Computed values

| Formula | Symmetry | System | Theory | Remark | Result | lab value |
|---|---|---|---|---|---|---|
| RbMgAuSe2 | P2/c | - | DFT (r2SCAN) | - | calculated direct gap Eg,dir 2.566 eV | - |
| niobium monoxide (NbO) | Pm-3m, cubic | +1% uniaxial strain along [111] | PBEsol+DMFT | - | maximum long-time d-shell magnetic moment in the paramagnetic phase 0.099 μ_B; max. instantaneous d moment 1.581 μ_B; quasiparticle mass renormalization 1.127 | - |
| ordered In0.25Ga0.75P0.25Sb0.75 | P3m1, trigonal | -3% uniaxial strain along [1-100] | DFT-PBEsol | - | wavenumber of the lowest-lying optical phonon at the Brillouin zone centre (negative if imaginary) 28.42 cm-1 | - |
| SnGaAg2Sr | Imm2, orthorhombic | - | DFT (r2SCAN) | - | density of states N(E) averaged over approximately EF ± 0.2 eV 0.451 states/eV per atom; G_VRH 22.65 GPa; VRH-averaged elastic modulus E 60.19 GPa; isotropic Poisson ratio (VRH) 0.329; polycrystalline P-wave velocity 3.573 km/s; speed of sound (shear waves, polycrystal) 1.806 km/s | - |
| Ta3VW4 | P4/mmm | - | PET-OMAD-S (machine-learned potential) | - | bulk modulus 235 GPa | - |
| Zr4NiGa | I422 | - | HSEsol | - | density of states N(E) averaged over approximately EF ± 0.2 eV 0.836 states/eV per atom | - |
| K2GeBr4 | C2/m, monoclinic | -1% biaxial strain in the (001) plane | DFT (r2SCAN) | - | wavenumber of the lowest-lying optical phonon at the Brillouin zone centre (negative if imaginary) -64.95 cm-1; average high-frequency dielectric constant 3.768; mean long-wavelength refractive index 1.941 | - |
| Ir2TaScCa | I-4m2, tetragonal | - | rSCAN | - | volume per atom 21.0 Å³ per atom | - |
| In3P2As | Imm2, orthorhombic | - | GFN1-xTB (tight binding) | - | volume per atom 27.0 Å³ per atom | - |
| bismuth(III) sulfide (Bi2S3) | R-3c, rhombohedral | +1.6% uniaxial strain along [0001], other dimensions held | SevenNet-0 (machine-learned potential) | without LO-TO splitting | maximum zone-center phonon frequency (no LO-TO splitting) 286 cm-1 | - |
| germanium diselenide (GeSe2) | P4_2/mnm, tetragonal | - | hybrid DFT (HSE06) | - | calculated electronic band gap 0.00 eV | GeSe2 (amorphous, glass): optical gap 2.24 eV (approximate) |
| Y2Sc3AgSe8 | R3m | - | hybrid DFT (HSE06) | - | calculated electronic band gap 2.31 eV | - |
| Hf2YN3 | P-3m1, trigonal | +2% uniaxial strain along [0001] | mBEEF | - | density of states N(E) averaged over approximately EF ± 0.2 eV 0.246 states/eV per atom; energy difference ΔE with respect to the unstrained lattice 5.584 meV atom⁻¹; uniaxial normal stress (compression negative) 7.426 GPa | - |
| Sc2ZnGa | P4/mmm | - | SG4 | - | wavenumber of the lowest-lying optical phonon at the Brillouin zone centre (negative if imaginary) 63.64 cm-1 | - |
| WAlScO6 | P312, trigonal | - | hybrid DFT (HSE06) | - | calculated direct gap Eg,dir 4.319 eV | - |
| Cu2LuLaO2Se2 | P4mm, tetragonal | -2.4% uniaxial strain along [100] | r2SCAN+D4 | - | wavenumber of the lowest-lying optical phonon at the Brillouin zone centre (negative if imaginary) 52.27 cm-1; average high-frequency dielectric constant 7.327; mean long-wavelength refractive index 2.707 | - |
| Al3P2As | I-4m2, tetragonal | +2% biaxial strain in the (001) plane | r2SCAN+D4 | - | calculated direct gap Eg,dir 2.176 eV | - |
| Ti4InSnC2 | P-6m2 | - | OFR2 | doubtful: it includes the strain energy of another functional's geometry | heat of formation -0.82 eV/atom | - |
| CuPd2Hf | I4/mmm, tetragonal | - | DFT (r2SCAN) | - | volume per atom 15.3 Å³ per atom | - |
| TiMoCN | P-3m1 | - | r2SCAN-L | - | density of states N(E) averaged over approximately EF ± 0.2 eV 0.595 states/eV per atom | - |
| SnPd2Ca2 | Immm, orthorhombic | - | DFT (r2SCAN) | - | density of states N(E) averaged over approximately EF ± 0.2 eV 0.458 states/eV per atom; free-carrier plasma energy averaged over all directions 4.628 eV; ρ × λ (directional average) 16.41 10⁻¹⁶ Ω m² | - |
| ordered Cs0.5Rb0.5Au | P4/mmm, tetragonal | - | DFT-PBEsol | - | ΘD (elastic) 107.1 K | - |
| ferruccite (sodium fluoroborate) | Cmcm, orthorhombic | at 3 GPa | r2SCAN-L | - | volume per atom 10.6 Å³ per atom | NaBF4 (Cmcm) at ambient pressure: volume 12.11 Å³/atom (diffraction) |
| gallium antimonate (GaSbO4) | P2_1/c, monoclinic | - | MACE-MPA-0 (machine-learned potential) | - | heat of formation -1.78 eV/atom | - |
| kesterite copper zinc tin sulfide | - | -4.5% uniaxial strain along [001] | hybrid DFT (HSE06) | - | calculated direct gap Eg,dir 1.250 eV | - |
| Ga2Se2S3 | C2/m, monoclinic | - | DFT (LDA) | - | hole effective mass (harmonic mean over directions) 0.290 mₑ; maximum zone-centre vibrational frequency of the computational cell 359.4 cm-1 | - |
| ZnSrSi2N4 | I-4, tetragonal | - | DFT-PBEsol | - | ΘD (elastic) 548.4 K | - |
| Zn5MgO6 | P-3m1, trigonal | +1% uniaxial strain along [0001], other dimensions held | DFT-PBEsol | - | energy difference ΔE with respect to the unstrained lattice 0.913 meV atom⁻¹; uniaxial normal stress (compression negative) 3.021 GPa | - |
| Ni2Pt2Mo | C2/m, monoclinic | - | hybrid DFT (HSE06) | - | wavenumber of the lowest-lying optical phonon at the Brillouin zone centre (negative if imaginary) 146.0 cm-1 | - |
| Cu2AgIr | P4/mmm, tetragonal | - | HISS | - | calculated electronic band gap 0.00 eV | - |
| dicalcium cuprate (Ca2CuO3) | Immm, orthorhombic | - | hybrid DFT (HSE06) | - | density of states N(E) averaged over approximately EF ± 0.2 eV 0.087 states/eV per atom | - |
| CoZrAs | F-43m, cubic | +2.4% biaxial strain in the (001) plane | TASK | - | calculated electronic band gap 1.43 eV | - |